RbAlTe2 in I4/mcm was studied in the study of doping limits (r2SCAN+rVV10, against HSE06's band edges), where its p-type doping limit relative to the valence band maximum equals -0.41 eV and its E_C − E_F at the n-type doping limit equals 0.50 eV.

ordered In0.5Al0.5SiSe2S in I4/mcm was studied in HSE06 with spin-orbit coupling, where its computed band gap E_g equals 1.74 eV.

Within DFT-r2SCAN, La6RhIr2 in C2/c is found to have an E_form of -0.63 eV per atom.

Within an estimate of Ce³⁺'s light (PBEsol ΔSCF and a learned potential's force constants, scaled to measurement), Ca10Ac5P4NI20 in P1 (site: Ac5) is found to have an estimated Ce³⁺ 5d→4f emission energy of 2.21 eV.

Within r2SCAN+rVV10, Cd16S15 in I-43m is found to have a bulk elastic modulus of 55 GPa.

Within DFT-r2SCAN, Ir4Si5 in P21/m is found to have a crystallographic density D_x of 11.58 g/cm3, an E_compound − E_competing phases of -4 meV/atom, a cohesive energy per atom of 6.48 eV per atom and a density of states at the Fermi energy of 0.14 per eV per atom.

inverse spinel CuGa2O4 in Imma was studied in r2SCAN+U+rVV10, where its E_form equals -1.78 eV per atom. Measurements on CuGa2O4 (Fd-3m) find a formation enthalpy of -1228 kJ/mol, or -1.8182 eV/atom (298 K).

Within r2SCAN+rVV10, Sr2CaF6 in P-3m1 is found to have an E_form of -4.27 eV per atom.

Within HSEsol, GdCuGe24Si32P5H in P1 (remark: the magnetic order is undecided) is found to have a magnetization M of 0.11 μ_B/atom.

Within DFT-HSE06, Ra2MgWO6 in Fm-3m is found to have a computed band gap E_g of 4.36 eV.

Within DFT-r2SCAN, BaCu3PaSe5 in C2/m is found to have a computed band gap E_g of 0.13 eV.

A neutral V_N center in Na2TlHf6N9 in P-31m (N-rich) was studied in DFT-PBEsol, where its energy of formation equals 3.41 eV.